Calculated properties

Crystal & Space group & System & lab value & Method & Remark & Result \\
\hline
Mn$_{5}$NiPd$_{20}$I$_{2}$ & P4mm, no. 99 & - & - & DFT (r2SCAN) & the magnetic order is undecided & net magnetic moment μ 0.28 μ_B/atom \\
Sr$_{7}$H$_{12}$Br$_{2}$ & P$\bar{6}$, no. 174 & - & - & hybrid DFT (HSE06) & - & theoretical VBM–CBM gap 4.79 eV \\
ZrTe$_{3}$ & P$\bar{3}$m1, no. 164 & - & ZrTe3 (P21/m): volume 28.95 Å³/atom (293 K, diffraction) & r2SCAN+rVV10 & - & cell volume per atom 32.3 A^3/atom \\
MgNiMn₃O₈ (magnesium nickel manganese oxide) & R-3m, rhombohedral & - & - & r2SCAN+U & - & bulk modulus B$_{0}$ 118 GPa \\
Co$_{15}$Ge$_{2}$Si$_{3}$ & Immm, no. 71 & - & - & DFT (r2SCAN) & - & E$_{form}$ -0.15 eV/atom \\
MgHgO$_{2}$ & R$\bar{3}$m, no. 166 & Li$_\text{Mg}$ & - & the study of a defect (r2SCAN+rVV10, against HSE06's band edges, with one trapped carrier's self-interaction removed) & - & defect formation energy at mid-gap under the most favorable growth conditions 1.47 eV \\
Sc2CoNi2Si & Cmcm & - & - & DFT (r2SCAN) & - & ρ$_{calc}$ 6.05 g cm⁻³; energy relative to competing phases 15 meV atom⁻¹; E$_{coh}$ 5.10 eV/atom; D(E$_{F}$) 0.57 per eV per atom \\
Be$_{2}$SiS$_{2}$Br$_{4}$ & Fdd2, no. 43 & - & - & DFT (r2SCAN) & - & ρ$_{calc}$ 3.32 g cm⁻³; energy relative to competing phases 67 meV atom⁻¹; E$_{coh}$ 3.60 eV/atom \\
Nb$_{5}$Ge$_{3}$C & P6$_{3}$/mcm, no. 193 & - & - & r2SCAN+rVV10 & - & E$_{form}$ -0.64 eV/atom \\
Tc$_{3}$RuO & P$\bar{3}$m1, no. 164 & (0001)-oriented surface & - & DFT (r2SCAN) & - & E$_{surf}$ 0.04 J/m2 \\
SmCo₂B₂ (samarium cobalt boride) & I4/mmm, tetragonal & - & - & DFT (r2SCAN) & - & E$_{form}$ -0.49 eV/atom \\
Cd$_{30}$SnSe$_{21}$S$_{11}$ & Cm, no. 8 & - & - & r2SCAN+rVV10 & - & cell volume per atom 27.2 A^3/atom \\
Na3Er4CuPd24O32 & Imm2 & - & - & hybrid DFT (HSE06) & 4f levels left out & theoretical VBM–CBM gap 0.51 eV \\
La$_{4}$Pd$_{3}$O$_{8}$ & I4/mmm, no. 139 & - & - & DFT (r2SCAN) & - & E$_{form}$ -2.54 eV/atom \\
PdO$_{2}$ & P6$_{3}$mc, no. 186 & - & - & DFT (r2SCAN) & - & E$_{form}$ -0.43 eV/atom \\
Mg$_{3}$ReN$_{4}$ & I4/mmm, no. 139 & - & - & a learned potential, on a structure that the potential relaxed and DFT didn't & - & MLIP-relaxed volume (no DFT relaxation) 9.72 A^3/atom; energy of formation ΔE$_{f}$ from a machine-learned interatomic potential at the geometry optimized with that potential rather than DFT -0.550 eV/atom; MLIP energy above competing phases (MLIP-relaxed structure, no DFT relaxation) 90 meV atom⁻¹ \\
Co2Ni2Pt5 & P4/mmm & - & - & DFT (r2SCAN) & - & elastic shear modulus 99 GPa; elastic modulus 260 GPa \\
Cs$_{6}$In$_{5}$AlF$_{18}$ & P$\bar{3}$m1, no. 164 & - & - & r2SCAN+rVV10 & - & ρ$_{calc}$ 4.97 g cm⁻³; energy relative to competing phases 46 meV atom⁻¹; E$_{coh}$ 4.17 eV/atom \\
Zr$_{12}$TlInC$_{6}$Te$_{4}$ & P$\bar{6}$, no. 174 & - & - & DFT (r2SCAN) & - & ρ$_{calc}$ 7.55 g cm⁻³; E$_{coh}$ 6.25 eV/atom; D(E$_{F}$) 0.254 per eV per atom \\
β-Y$_{2}$Si$_{2}$O$_{7}$ & C2/m, no. 12 & - & - & DFT (r2SCAN) & - & E$_{form}$ -3.50 eV/atom \\
Cd$_{7}$S$_{6}$Cl$_{2}$ & P$\bar{4}$m2, no. 115 & - & - & r2SCAN+rVV10 & - & E$_{form}$ -0.89 eV/atom \\
Ta4MoCN4 & C2 & - & - & DFT (r2SCAN) & - & cell volume per atom 10.7 A^3/atom \\
LaNbO$_{4}$ & I4$_{1}$/amd, no. 141 & - & - & DFT (r2SCAN) & - & elastic shear modulus 35 GPa; elastic modulus 96 GPa \\
ScNiCu$_{2}$ & Pmmn, no. 59 & (101)-oriented surface, no spin & - & DFT (r2SCAN) & - & E$_{surf}$ 1.75 J/m2 \\